monoclinic PdNbO4 [Pc] by r²SCAN -> computed bandgap 0.0 eV
triclinic Re3HSe4 [P-1], element: Re by r²SCAN -> avg. screening shift (Re 4f7/2) 0.45 eV
tetragonal InGeO [P42/mcm] by r2SCAN+rVV10 -> crystal density 5.58 g cm⁻³, E_hull (compound itself excluded from the hull) 40 meV per atom, E_coh per atom 4.21 eV per atom
triclinic Li7Nb2O8 [P-1] by r²SCAN -> computed bandgap 0.9 eV
rhombohedral GeBi2Po2Te2 [R-3m], start: HSE06 by G0W0 from HSE06 with spin-orbit coupling -> class margin from G₀W₀ quasiparticle energies 0.17 eV, E_inv (G0W0, negative for inverted bands) -0.22 eV, lasting inversion energy from one-shot GW -0.17 eV
orthorhombic SrInRuO5 [Pbam] by r²SCAN -> average volume per atom 14 A^3/atom
tetragonal Mn5Al2Si3 [P4mm] by r²SCAN -> crystal density 5.12 g cm⁻³, E_hull (compound itself excluded from the hull) 93 meV per atom, E_coh per atom 3.99 eV per atom, density of states at the Fermi level 0.44 per eV per atom
rhombohedral BiFeO3 by HSE06 -> average volume per atom 13 A^3/atom; vs experiment: volume = 12.40 Å³/atom (10 K, diffraction)